Computed values

HSE06 gives Cd3HgS2Se2 in #156 a calculated smallest valence-to-conduction band gap at the same k-point of 0.938 eV.
PBE predicts that InAlN2 in #156 (under uniaxial strain of -1% in the [0001] direction) has a strain-induced change in total energy of 1.167 meV per atom and a uniaxial stress (+ tensile, − compressive) of -2.724 GPa.
As measured, Mn (I-43m) has a shear modulus of 79.43 GPa and a Young's modulus of 200 GPa (293 K). r2SCAN gives Mn in #225 a mean density of states in a window of roughly ±0.2 eV centred on E_F of 1.278 states/eV per atom, a mean Fermi velocity ⟨v_F⟩ of 4.333 10⁵ m/s, an arithmetic mean of the Voigt and Reuss shear moduli of 138.8 GPa, a Hill-averaged Young's modulus of 359.2 GPa, an elastic stiffness coefficient c11 of 402.4 GPa and an elastic stiffness coefficient c12 of 234.6 GPa.
PET-MAD-S 1.6 (machine-learned potential) gives anatase TiO2 in #141 a lowest optical-branch frequency at the BZ center (negative for an imaginary mode) of 119.2 cm-1.
PBEsol+SOC predicts that ThSbSe in #129 (remark: doubtful) has a mean density of states in a window of roughly ±0.2 eV centred on E_F of 0.448 states/eV per atom.
PBEsol predicts that TaMo in #166 (+4.5% equibiaxial strain in (0001)) has a mean density of states in a window of roughly ±0.2 eV centred on E_F of 0.828 states/eV per atom, a strain-induced change in total energy of 67.64 meV per atom and an average in-plane stress (tensile positive) of 15.02 GPa.
When unstrained MgTe (P63mc) is measured, the volume is 32.42 Å³/atom (diffraction). WC predicts that rock salt MgTe (+0.5% equibiaxial strain in (001)) has a cell volume per atom of 26 Å3/atom.
PET-OMAD-S (machine-learned potential) predicts that Li6CuGa in #187 has a bulk modulus B of 24 GPa.
PET-OMat-S (machine-learned potential) gives TaWC in #156 an arithmetic mean of the Voigt and Reuss shear moduli of 126.4 GPa, a Hill-averaged Young's modulus of 327.9 GPa, an elastic stiffness coefficient c11 of 446.9 GPa, an elastic stiffness coefficient c12 of 144.9 GPa, an elastic stiffness coefficient c13 of 196.0 GPa and an elastic stiffness coefficient c33 of 460.9 GPa.
PBE predicts that CuIn2 in #38 (0.5 GPa) has a calculated VBM–CBM gap of 0.0 eV.
PBEsol predicts that Ti2Ni2AlSb in #160 (-0.8% equibiaxial strain in (0001)) has a calculated VBM–CBM gap of 0.5 eV.
PBE gives NiCuZn2 in #47 a lowest optical-branch frequency at the BZ center (negative for an imaginary mode) of 127.4 cm-1.